C12H26Cl2N2O4Pd (P-1): calculated and measured properties

Volume: calculated: r²SCAN+rVV10 8.18 Å³/atom | measured: 8.47 Å³/atom (100 K, diffraction)